First-principles data

MgZn3SeTe2S (space group Pm); DFT-PBEsol; calculated E_gap: 0.29 eV
CaMgPtGaO6 (space group R3); DFT-HSE06; vt (polycrystal): 3.224 km s⁻¹; Debye temperature from elastic wave velocities: 486.9 K
BaSiCl6 (space group Fm-3m); PET-MAD-S 1.6+D3(BJ) (machine-learned potential); bulk modulus B: 27 GPa
Ca3NAs (space group P63/mmc); r²SCAN+D4+SOC; atomic volume: 21.8 Å³ per atom; vs observed: Ca3NAs (Pnma): volume = 21.59 Å³/atom (diffraction)
Lu2In2Se5S (space group Cm); PET-OMAD-S+D3(BJ) (machine-learned potential); lowest ω_opt(Γ) (< 0 if imaginary): 26.01 cm^-1
Si3CGe2 (space group I-4m2); DFT-r2SCAN; atomic volume: 17.1 Å³ per atom
CuSi2P3 (space group Cm); optB86b-vdW; atomic volume: 18.0 Å³ per atom
AlGa2P2Sb (space group Cm); SOGGA; atomic volume: 22.5 Å³ per atom
TaO2H (space group R3m); DFT (LDA); atomic volume: 9.5 Å³ per atom
Al2InGa2As5 (space group Cm), +1.2% biaxial strain in the (010) plane; PET-OMAD-S+D3(BJ) (machine-learned potential) (remark: without LO-TO splitting); highest-frequency Γ mode without LO–TO splitting: 355 cm^-1
TaGe2 (space group P4/nmm); PBEsol+SOC; DOS near EF (about ±0.2 eV): 0.381 states/eV per atom
Rb2K2Na4Se3S (space group I4mm); DFT-r2SCAN; mass density: 2.885 g/cc; average nearest-neighbor distance: 3.026 Å; lattice parameter a: 6.755 Å; c-axis length: 15.39 Å; Se–neighbour distance averaged over the 4 closest atoms: 2.917 Å; S–neighbour distance averaged over the 4 closest atoms: 2.820 Å
FeTe (space group P63/mmc), on the lattice of PdTe; HISS; DOS near EF (about ±0.2 eV): 0.240 states/eV per atom; spin polarization near EF: 86.09 %; largest local magnetic moment (spin contribution): 2.528 μ_B; vs observed: unstrained FeTe (P4/nmm): ordered moment = 2 μB (for Fe, approximate value, slight excess Fe, neutron diffraction)
MgPb2SnTe2S2 (space group P2/m); LDA (VWN); calculated E_gap: 0.00 eV
Sr2Ca (space group R-3m); DFT-r2SCAN; DOS near EF (about ±0.2 eV): 1.347 states/eV per atom; Fermi velocity averaged over the Fermi surface: 3.181 10⁵ m/s; Drude plasma energy ħω_p averaged over directions: 3.323 eV; ωp (basal plane): 3.191 eV; c-axis Drude plasma frequency: 3.572 eV; ρ0λ averaged over transport directions: 18.05 10⁻¹⁶ Ω m²
CaTiF6 (space group Fm-3m); DFT-r2SCAN; formation energy: -3.92 eV/atom
La6SbPSe4 (space group C2/m), on the lattice of La6AsPSe4; DFT-PBEsol (remark: without LO-TO splitting); highest-frequency Γ mode without LO–TO splitting: 251 cm^-1
BaCaS2 (space group R-3m), +0.8% biaxial strain in the (0001) plane; DFT-HSE06; calculated Eg^dir: 3.559 eV; energy relative to the unstrained structure: 0.983 meV/atom; average in-plane normal stress (+ tensile, − compressive): 0.703 GPa
AgZnAlSe3 (space group Cm); DFT-PBEsol; vt (polycrystal): 2.039 km s⁻¹; Debye temperature from elastic wave velocities: 238.1 K
La2Sc2Si2N (space group I4/mmm); PET-MAD-S 1.6 (machine-learned potential) (remark: without LO-TO splitting); highest-frequency Γ mode without LO–TO splitting: 413 cm^-1
LaLuY2O6 (space group Pm), -0.5% uniaxial strain along [100]; DFT-HSE06; calculated Eg^dir: 5.521 eV
Al4GaP4As (space group Imm2); optB88-vdW; calculated E_gap: 1.60 eV
CuAlGaO4 (space group Imma); DFT-PBEsol; net spin moment: 0.14 μ_B/atom
Ca2CuSi (space group Amm2), on the lattice of Ca2IrSi; DFT-r2SCAN; DOS near EF (about ±0.2 eV): 0.625 states/eV per atom; Fermi velocity averaged over the Fermi surface: 3.625 10⁵ m/s; Drude plasma energy ħω_p averaged over directions: 3.320 eV; ρ0λ averaged over transport directions: 20.13 10⁻¹⁶ Ω m²